Calculated properties

Within the study of doping limits (r²SCAN, against HSE06's band edges), CsTmSiS4 (space group P2_12_12_1, #19) is found to have an E_CBM − E_pin for n-type doping of 0.86 eV and a p-type doping limit above the VBM of 0.05 eV.

ErMnGe (210) (space group Pnma, #62) was studied in DFT-r2SCAN (remark: on (210), N next to Er, H to Mn), where its r2SCAN NH3* dissociation barrier equals 1.20 eV and its TS energy for NH3 bond scission calculated with the r2SCAN meta-GGA equals -0.007 eV.

LaGeBO5 (space group P3_1, #144) was studied in the study of doping limits (r²SCAN, against HSE06's band edges), where its E_CBM − E_pin for n-type doping equals 1.92 eV and its p-type doping limit above the VBM equals 1.39 eV.

Within the study of adsorption in BEEF-vdW (on RPBE's structures), Au4In3Sb (111) (space group Pmm2, #25) is found to have a BEEF-vdW ensemble spread of the H* binding energy of 0.12 eV, a BEEF-vdW ensemble standard deviation of the CO adsorption energy of 0.21 eV and a σ_BEEF-vdW(ΔE_ads(H) − ΔE_ads(CO)) of 0.29 eV.

In experiments on Zn0.8Mg0.2O (alloy, Fm-3m), the smallest direct gap is 4.73 eV (film, abstract says band gap). MgZn4O5 (space group I-4m2, #119) was studied in DFT-HSE06, where its calculated smallest direct gap equals 2.83 eV.

Within DFT-r2SCAN, a H interstitial defect in MgRuGa2 (space group Cmcm, #63) is found to have an Eb of one added H atom of 0.12 eV, a volume change on inserting one H atom of 2.4 Å3 and a ΔM_tot of the cell on adding one H atom of 0.00 μB.

In3TeSe3 (space group R-3, #148) was studied in r²SCAN+rVV10, where its calculated band gap equals 0.0 eV.

LiMg14AlO16 (001) (space group P4/mmm, #123) was studied in DFT-r2SCAN, where its E_surf equals 1.1 J m-2.

Within r²SCAN+rVV10, against HSE06's band edges, a N interstitial defect in MgBeTe2 (space group I-42d, #122) is found to have an acceptor ionisation energy (EA − EV) of 1.12 eV.

Cu2TiTe3 (space group C2/m, #12) was studied in DFT-HSE06, where its calculated smallest direct gap equals 0.54 eV and its calculated electronic band gap Eg with SOC included equals 0.31 eV.

Within r²SCAN+rVV10, AgGaTeS (11-1) (space group Cc, #9) is found to have an E_surf of 0.5 J m-2.

Cr3Nb5Se20 (space group Pm, #6) was studied in r²SCAN+rVV10 (remark: the magnetic order is undecided), where its maximum local magnetic moment equals 2.83 μB, its spontaneous magnetization equals 0.17 T, its absolute spin polarisation at the Fermi level equals 1 % and its energy gain of the FM state over the most stable alternative spin configuration equals 0.0 meV per magnetic atom.